| formula | symmetry | method | formation energy [eV per atom] | experiment |
|---|---|---|---|---|
| YTiTaO6 | P312 | r²SCAN | -3.46 | - |
| cubic PtCu7 | Fm-3m | r2SCAN+rVV10 | -0.08 | - |
| Y2HgO2 | I4/mmm | r²SCAN | -2.74 | - |
| trigonal NaLi2Zn3Sb3 | P3m1 | r²SCAN | -0.42 | - |
| tetragonal Sr4Ti5P2O9 | P4/mmm | r²SCAN | -2.90 | - |
| AgAlGeTe4 | I-4 | r2SCAN+rVV10 | -0.25 | - |
| orthorhombic Li2O2 | Pnnm | r²SCAN | -1.49 | Li2O2 (P63/mmc): formation enthalpy -151.2 kcal/mol (298 K) |
| orthorhombic ScZrF7 | Amm2 | r²SCAN | -4.09 | - |
| rhombohedral Ru3RhGe4 | R3 | r²SCAN | -0.30 | - |
| LuIrH3 | Pm-3m | r²SCAN | -0.46 | - |
| hexagonal BaNdO(BO3) | P-62m | PBE0 | -3.11 | - |
| PdGeS | P213 | r2SCAN+rVV10 | -0.49 | - |
| monoclinic TaNbO5 | Cm | PBE+D3 | -2.72 | - |
| LiAuGa | F-43m | r²SCAN | -0.36 | - |
| Na2ZrBr6 | P-31m | rev-vdW-DF2 | -1.51 | - |
| orthorhombic CsICl2 | Pnma | r2SCAN+rVV10 | -1.38 | CsICl2 (R-3m): formation enthalpy -511 kJ/mol, or -1.324 eV/atom (powder, reaction calorimetry with aqueous silver nitrate) |
| orthorhombic Na2CaCdSb2 | Pmc21 | r²SCAN | -0.69 | - |
| monoclinic Zn2B2O5 | Cm | r2SCAN+rVV10 | -2.16 | - |
| tetragonal ordered CuIn0.5Al0.5Te2 | I-4 | HSE06 | -0.47 | - |
| monoclinic TiO(SeO4) | P21/c | r²SCAN | -1.73 | - |
| trigonal ordered Ti2In0.5Al0.5N | P-3m1 | r²SCAN | -1.24 | - |
| hexagonal KSnAs | P63mc | r2SCAN+rVV10 | -0.50 | - |
| BaPbF4 | P4/mmm | HSE06 | -3.21 | - |
| rhombohedral Rh2S3 | R-3 | r²SCAN | -0.55 | Rh2S3 (orthorhombic, Pbcn): formation enthalpy -243 kJ/mol, or -0.504 eV/atom (298 K) |